Simulation summary

Formula; Space group; Method; Result; measured
VO; C2/m, No. 12; r²SCAN+U; computed electronic band gap 2.0 eV; -
Li2CoVO4; R-3m, No. 166; r²SCAN; volume 8 Å³ per atom; -
Ir3Be5; Cmmm, No. 65; PBE; "crystal density 12.44 g/cm³; formation energy with respect to competing phases -23 meV atom⁻¹; cohesion energy 5.61 eV per atom; density of states at the Fermi energy 0.13 per eV per atom"; -
MgCN2; P63/mmc; r²SCAN; "crystal density 2.46 g/cm³; formation energy with respect to competing phases -316 meV atom⁻¹; cohesion energy 5.48 eV per atom"; -
BaSrI4; P2/m, No. 10; r²SCAN+rVV10; volume 48 Å³ per atom; -
SrLaNi2O6; R32, No. 155; r²SCAN; E_form -2.2 eV per atom; -
TiPN3; C2/c, No. 15; r²SCAN+rVV10; volume 10 Å³ per atom; -
TiFeCoAl; F-43m; PBEsol; "Debye velocity v_D 5.01 km/s; maximum sound velocity over all directions 7.68 km/s; slowest speed of sound in any crystal direction 4.49 km/s; polycrystalline acoustic impedance 51.0 MRayl; amorphous limit of the lattice thermal conductivity at 300 K from the Cahill model 1.38 W/m·K"; -
La2WMoN6; R3, No. 146; r²SCAN+rVV10; volume 13 Å³ per atom; -
YbReB4; Cmmm, No. 65; r²SCAN; "crystal density 11.01 g/cm³; formation energy with respect to competing phases 7 meV atom⁻¹; cohesion energy 6.32 eV per atom; density of states at the Fermi energy 0.42 per eV per atom"; -
CsRbSc2I6; P63/mmc; HSE06; computed electronic band gap 0.9 eV; -
BiMnO3; C2/c; r²SCAN+U; "maximum magnetic moment on an individual atom 3.42 μB; volume magnetization μ_0M 0.75 T; ferromagnetic stabilization energy relative to the lowest competing magnetic order 29 meV per magnetic atom"; "saturation moment per atom = 0.72 μB (monoclinic distorted perovskite, ceramic, 5 K, magnetometry); BiMnO3 (monoclinic perovskite, C2): ordered moment = 3.2 μB (for Mn, 20 K, neutron powder diffraction)"